Cu₅Na₃O₄ (Cm), -2.4% (001) biaxial strain / GW (G₀W₀@PBE) / calculated band gap 1.83 eV
Al₂SeTe (P-6m2) / HSE06 hybrid DFT / calculated band gap 1.44 eV
Cd2HgS2Se (P3m1) / HSE06@PBE / calculated band gap 0.94 eV
Pb₄S₃Se (R-3m), ε_[0001] = -0.8%, uniaxial / PBE0 / calculated band gap 1.41 eV
ClHLi₂ (R-3m), ε_[1-100] = +2%, uniaxial / DFT (PBEsol) / calculated band gap 3.67 eV
AgNaO (I4/mmm), ε_[001] = +2%, uniaxial / DFT (PBE) / calculated band gap 1.29 eV
monoclinic MoO₄Rb₂, ε_[100] = +0.75%, uniaxial / PBEsol0 / calculated band gap 6.67 eV
Sb₄SeTe (P-3m1) / optB88-vdW / calculated band gap 0.00 eV
FeB-type LaSi, pressure: 4 GPa / PBE+D4 / calculated band gap 0.00 eV [experimental value: LaSi (Pnma) at ambient pressure: band gap 0 eV (a metal, no gap)]
Pb5Se3Te2 (C2/m), -2.4% biaxial strain in the (0001) plane, other dimensions held / r2SCAN meta-GGA / calculated band gap 0.50 eV
MgO₂Zn (Pmmn) / HSE06@PBE / calculated band gap 4.28 eV [experimental value: Mg0.5Zn0.5O (alloy): band gap 4.5 eV (film)]
Ge₂SSe (Pmn2₁) / DFT-LDA / calculated band gap 0.73 eV [experimental value: Ge2SSe (alloy, Pnma): band gap 1.28 eV (optical absorption)]
Mo₂S₅Se₃W₂ (Pm), ε_[100] = -1.2%, uniaxial / HSE06@PBE / calculated band gap 1.25 eV
F₆KNaV (F-43m) / DFT (PBE) / calculated band gap 0.00 eV
zincblende GeSi / GW (G₀W₀@PBE) / calculated band gap 1.00 eV [experimental value: Si0.5Ge0.5 (alloy, amorphous): optical gap 1.43 eV (film, hydrogenated a-Si,Ge:H, about 50 at.% Ge, magnetron sputtered, Tauc plot)]
F₃La (Pnma), ε_[100] = +1%, uniaxial / HSE06+D3(BJ)-ATM / calculated band gap 9.59 eV [experimental value: unstrained F3La (P-3c1): band gap 9.7 eV]
Ba₂I₂O (Cmmm), uniaxial [010] strain of +2%, laterally clamped / WC / calculated band gap 2.56 eV
C (Fd-3m) / r2SCAN meta-GGA / calculated band gap 4.33 eV [experimental value: band gap 5.5 eV (diamond, 298 K)]
InGa4P5 (Imm2), +3% uniaxial strain along [100] / PBE0@PBE / calculated band gap 2.42 eV
monoclinic Ag₂CO₃, +4.5% (100) biaxial strain / HSE06@PBE / calculated band gap 1.65 eV [experimental value: unstrained Ag2CO3 (monoclinic, P21/m): band gap 2.5 eV]
O₅SiW (I4mm), pressure: 1.5 GPa / HSE06@PBE / calculated band gap 3.47 eV
AsGaIn₂P₂ (P3m1) / PBE0 / calculated band gap 1.29 eV
CrHO₂ (Pm), uniaxial [001] strain of +2.4%, laterally clamped / DFT (PBEsol) / calculated band gap 1.54 eV [experimental value: CrHO2 (phase not stated): optical gap 3.0 eV (n-type inner layer of passive film on Cr, pH 8.5 buffer, photocurrent spectroscopy)]
cubic GaP, -3% biaxial strain parallel to (001), zero out-of-plane strain / GW (G₀W₀@PBE) / calculated band gap 2.00 eV [experimental value: unstrained GaP (zincblende, F-43m): band gap 2.25 eV (indirect)]